Simulation summary

According to r²SCAN+U+rVV10, ilmenite-type NiMnO3 in R-3 has a calculated smallest direct band-gap energy E_g,dir of 2.46 eV. In experiments on NiMnO3 (rhombohedral, R-3), the band gap is 2.2 eV (nanostructure, UV-visible absorption).
According to DFT-PBE, K2CuNbSe4 in Fddd has a calculated smallest direct band-gap energy E_g,dir of 1.51 eV.
According to DFT-HSE06, CsK2Bi in F-43m has a calculated smallest direct band-gap energy E_g,dir of 0.87 eV.
At the r²SCAN+U level, LiMnAsO4 in Pnma shows a calculated smallest direct band-gap energy E_g,dir of 2.83 eV.
At the DFT-HSE06 level, CsPO2F2 in I4_1md shows a calculated smallest direct band-gap energy E_g,dir of 6.98 eV.
According to DFT-r2SCAN, CsRbNb2Cl6 in Fm-3m has a calculated smallest direct band-gap energy E_g,dir of 1.59 eV.
At the r²SCAN+U level, CoRuF6 in R-3 shows a calculated smallest direct band-gap energy E_g,dir of 0.69 eV.
According to DFT-HSE06, CaSnO3 in I4/mcm has a calculated smallest direct band-gap energy E_g,dir of 4.10 eV, a D_calc of 5.50 g/cm3 and a ΔE vs. competing phases of 65 meV per atom. When CaSnO3 (perovskite type, Pnma) is measured, the density is 5.572 g/cm³ (X-ray cell volume).
At the DFT-HSE06 level, CsRb2As in Fm-3m shows a calculated smallest direct band-gap energy E_g,dir of 1.45 eV.
At the PBE0 level, KMg(CO3)(HCO3)·H2O in P2_1 shows a calculated smallest direct band-gap energy E_g,dir of 7.59 eV, a D_calc of 2.05 g/cm3 and a ΔE vs. competing phases of 24 meV per atom.
At the DFT-HSE06 level, Hg3GaAsSCl4 in P6_3mc shows a calculated smallest direct band-gap energy E_g,dir of 3.93 eV.
According to DFT-HSE06, K3Na2Se4I in P63/mmc has a calculated smallest direct band-gap energy E_g,dir of 1.88 eV.
At the DFT-r2SCAN level, LiCaSbO4 in P2/m shows a calculated smallest direct band-gap energy E_g,dir of 3.34 eV.
According to DFT-HSE06, BBr3 in P63/m has a calculated smallest direct band-gap energy E_g,dir of 5.25 eV.
According to DFT-HSE06, K3AgBr4 in Pm-3m has a calculated smallest direct band-gap energy E_g,dir of 3.51 eV.
At the r²SCAN+rVV10 level, Mn2VS3 in P6_3/mcm shows a calculated smallest direct band-gap energy E_g,dir of 1.46 eV.
At the DFT-HSE06 level, FeZrF6 in Fm-3m shows a calculated smallest direct band-gap energy E_g,dir of 3.52 eV.
At the r²SCAN+rVV10 level, Se2S in C2 shows a calculated smallest direct band-gap energy E_g,dir of 1.63 eV.
According to r²SCAN+rVV10, Tl6PbI10 in P-31c has a calculated smallest direct band-gap energy E_g,dir of 1.44 eV.
At the DFT-HSE06 level, Y6PdI10 in P-1 shows a calculated smallest direct band-gap energy E_g,dir of 0.86 eV.
At the DFT-HSE06 level, Fe3CrO6 in R-3 shows a calculated smallest direct band-gap energy E_g,dir of 2.99 eV, a D_calc of 5.27 g/cm3 and a ΔE vs. competing phases of 4 meV per atom.
At the DFT-HSE06 level, LiVN2 in R-3m shows a calculated smallest direct band-gap energy E_g,dir of 0.27 eV.
At the r²SCAN+rVV10 level, Mn3SBr2Cl3 in P1 shows a calculated smallest direct band-gap energy E_g,dir of 0.29 eV.
According to DFT-r2SCAN, Ca3Pb4Hg3S10 in Pm has a calculated smallest direct band-gap energy E_g,dir of 1.58 eV.